orthorhombic RuCo4Ni3 in Pmm2 by PBEsol → volume 10.8 Å^3/atom
Heusler MnCo2Si by r2SCAN → volume 10.9 Å^3/atom [experimental value: volume 11.09 Å³/atom (diffraction)]
cubic BaIn in Pm-3m by PBEsol → volume 36.5 Å^3/atom
tetragonal MnCuSn in I4mm, at 8 GPa by r2SCAN → volume 15.3 Å^3/atom
orthorhombic Fr3RbCu4 in Pmmm by PET-MAD-S 1.6 (machine-learned potential) → volume 40.2 Å^3/atom
trigonal SnV2Te3Se3 in P3m1 by rev-vdW-DF2 → volume 24.8 Å^3/atom
rhombohedral RbYbSe2 in R-3m by SevenNet-0 (machine-learned potential) (remark: doubtful: it relaxed to a cell whose proportions differ from the given one's by over 8%) → volume 32.9 Å^3/atom
trigonal ZrNb2WS8 in P3m1 by GFN1-xTB (tight binding) (remark: doubtful: it relaxed to a cell whose proportions differ from the given one's by over 8%) → volume 17.9 Å^3/atom
La2Pt3Hg3 in Amm2, -0.8% biaxial strain in the (001) plane by r2SCAN → volume 23.0 Å^3/atom
rhombohedral Ti4Co3 in R-3 by PET-OMat-S (machine-learned potential) → volume 13.6 Å^3/atom
orthorhombic DyNiAl2 in Cmcm by MACE-MPA-0 (machine-learned potential) → volume 17.8 Å^3/atom
tetragonal V2Mn4GeSi in I4mm by r2SCAN (remark: doubtful) → volume 11.6 Å^3/atom
rhombohedral Ti7Ni6 in R-3m by HSE06 → volume 13.5 Å^3/atom
CsCN in R3m by r2SCAN → volume 25.4 Å^3/atom
tetragonal Fe9Co2Pd in P4/mmm by SevenNet-0 (machine-learned potential) → volume 12.1 Å^3/atom
orthorhombic CdCoF5 in Immm, FM state by r2SCAN → volume 14.2 Å^3/atom
trigonal Hg3SSe2 in P3m1, -1% [0001] uniaxial strain by GAM → volume 31.1 Å^3/atom
tetragonal PtPd2Au in P4/mmm, +2% biaxial strain parallel to (001) by PET-OMat-S (machine-learned potential) → volume 16.1 Å^3/atom
tetragonal ZrNbMn2 in I41/amd, AFM, alternating (110) planes by PBEsol → volume 14.6 Å^3/atom
trigonal GeSb4Se7 in P-3m1 by r²SCAN+rVV10 → volume 26.3 Å^3/atom
monoclinic strontium aluminum niobate (Sr2AlNbO6) in C2/m by PBEsol → volume 11.7 Å^3/atom
Zr8Co3Cu in C222, -0.5% biaxial strain in the (010) plane by MACE-MPA-0 (machine-learned potential) → volume 18.6 Å^3/atom
trigonal Pt3CuAl2 in P3m1 by HSE06 → volume 14.6 Å^3/atom
trigonal HfMo2Si3C6 in P3m1 by PBEsol → volume 11.9 Å^3/atom
rhombohedral BaMgZn2 in R3m, +1% [0001] uniaxial strain by r²SCAN+SOC → volume 27.7 Å^3/atom
cubic perovskite KYbF3 by SevenNet-l3i5 (machine-learned potential) → volume 17.2 Å^3/atom
orthorhombic CF3I in Cmce by r²SCAN+rVV10 → volume 19.6 Å^3/atom
cubic Nb6MnIn in Pm-3 by HSE06 → volume 17.2 Å^3/atom
tetragonal HfTaCoSi2 in I-4m2 by BEEF-vdW → volume 15.8 Å^3/atom
triclinic C18H16Cl2N4Pd in P-1, at 1.5 GPa by rVV10 → volume 9.5 Å^3/atom [experimental value: C18H16Cl2N4Pd (P-1) at ambient pressure: volume 10.46 Å³/atom (100 K, diffraction)]
HfCr3C2N2 in C2/m by PBEsol → volume 9.1 Å^3/atom
rhombohedral Bi3SbSeTe5 in R3m, at 0.5 GPa by rev-vdW-DF2 → volume 32.7 Å^3/atom